V3Si (Fm-3m) | PBEsol | mean atomic volume: 12.6 A^3/atom [measured: V3Si (Pm-3n): volume 13.24 Å³/atom (diffraction)]
Ag2Au9CuIn3 (No. 156), pressurized to 6 GPa | MACE-MPA-0 (machine-learned potential) | mean atomic volume: 19.8 A^3/atom
B7N6P (No. 119), ε_biax = +0.75% in the (001) plane | PET-OMAD-S (machine-learned potential) | mean atomic volume: 6.6 A^3/atom
La2Au2GeIn (P3m1), +3% uniaxial strain along [1-100] | PBE | mean atomic volume: 25.6 A^3/atom